Calculated properties

Compound & Symmetry & System & Theory & Remark & Result & experimental value \\
\hline
ordered PbS$_{0.5}$Se$_{0.5}$ & P4mm & (110) face, 9.2 Å thin film & PBE & - & γ$_{surf}$ 0.22 J/m² & - \\
SnSi$_2$ & P3m1 & - & PBEsol & - & lattice constant a 4.105 Å; unit-cell edge length c 20.15 Å & - \\
Nb2GeS & Imm2 & - & PBEsol & - & volume 16.1 Å3/atom & - \\
LiAgF$_4$ & P2$_1$/c & (001) face, 4.0 Å thin film & PBEsol & - & avg. NN distance r$_{NN}$ 1.870 Å; height difference between the highest and lowest nuclei in the film 2.706 Å; closest atom–atom distance 1.853 Å & - \\
ordered Mo$_{0.5}$W$_{0.5}$S$_2$ & P-6m2 & vanadium substituting for molybdenum, substitution level 1/4 & LDA & - & theoretical width of the largest electronic gap close to E$_F$ 0.633 eV; theoretical electronic gap between occupied and empty levels 0.000 eV & undoped Mo0.5W0.5S2 (alloy, P63/mmc): band gap 1.4 eV (photoluminescence at ambient conditions) \\
SrLaGaO$_4$ (strontium lanthanum gallate) & I4mm & (100) face, 5.8 Å thin film & LAK & doubtful: it includes the strain energy of another functional's geometry & γ$_{surf}$ 1.29 J/m² & - \\
orthorhombic palladium diselenide & Pbca & (100) face, 6.3 Å thin film & PBEsol & - & electronic DOS in a window of about ±0.2 eV centered on the Fermi energy 0.300 states/eV per atom & - \\
CdTiO3 & Imma & neutral Cd vacancy, 40-atom cell & PBEsol & - & average outward displacement of the defect's nearest neighbors 0.119 Å; max. displacement of host atoms 0.127 Å & - \\
PtS$_2$ (platinum(IV) sulfide) & P-3m1 & 2D sheet, 2L & PBE+D3(BJ) & - & avg. NN distance r$_{NN}$ 2.388 Å; distance between the outermost atomic planes 7.252 Å; average interlayer distance d 4.790 Å & - \\
ordered PbS$_{0.5}$Te$_{0.5}$ & R-3m & Bi$_{\mathrm{Te}}$, substitution level 1/7 & LAK & doubtful & cell spin magnetic moment 0.926 μ_B; largest local spin magnetic moment μ$_{spin}$ 0.378 μ_B & - \\
InGa$_2$N$_3$ & Fmm2 & - & rVV10 & - & volume 14.9 Å3/atom & - \\
L12 Ni$_3$Fe & Pm-3m & (111) face, 4.0 Å thin film & LDA & - & electronic DOS in a window of about ±0.2 eV centered on the Fermi energy 1.155 states/eV per atom; largest local spin magnetic moment μ$_{spin}$ 2.775 μ_B & - \\
wurtzite CdS & P63mc & (11-20) surface, 4.1 Å film & PBE & doubtful: it includes the strain energy of another functional's geometry & γ$_{surf}$ 0.36 J/m² & - \\
Pd$_5$InP & P4/mmm & - & PBEsol & - & electronic DOS in a window of about ±0.4 eV centered on the Fermi energy 0.209 states/eV per atom & - \\
Pb$_6$S$_5$Se & P-3m1 & (10-10) face, 3.7 Å thin film & HSE06@PBE & - & theoretical smallest direct gap 1.606 eV & - \\
TaZnB$_4$ & Pmmm & - & PBE & - & lattice constant a 3.069 Å; lattice constant b 3.354 Å; unit-cell edge length c 5.330 Å & - \\
ordered Ge$_{0.5}$Si$_{2.5}$N$_4$ & Pm & Ga$_{\mathrm{Si}}$ (site 4 of 5), substitution level 1/10 & LDA & doubtful: it includes the strain energy of another functional's geometry & substitution energy 3.82 eV & - \\
Hf2ZrS4Te2 & C2/m & - & optB88-vdW & doubtful & electron effective mass 0.65 m₀ & - \\
Mo2S3Se & C2/m & sheet, 3 layers & r2SCAN+D3(BJ) & - & avg. NN distance r$_{NN}$ 2.420 Å; distance between the outermost atomic planes 15.88 Å; average interlayer distance d 6.306 Å & - \\
alpha-PbO2 & Pbcn & (100) surface, 5.1 Å film & r²SCAN & - & γ$_{surf}$ 1.19 J/m² & - \\
Mg$_4$PBr$_5$ & P-62m & (10-10) face, 13.6 Å thin film & revPBE+D3(BJ) & - & theoretical smallest direct gap 2.754 eV & - \\
V$_6$Bi$_3$Sb & R3m & - & MS2 & doubtful: it includes the strain energy of another functional's geometry & formation energy -0.02 eV atom⁻¹ & - \\
Zr$_3$C$_2$N & P6$_3$22 & - & PET-OMat-S (machine-learned potential) & - & formation energy -1.08 eV atom⁻¹ & - \\
L12 Fe$_3$Pt & - & - & PBE & - & total magnetic moment per atom 2.14 Bohr magnetons per atom & saturation moment per atom 2.15 μB \\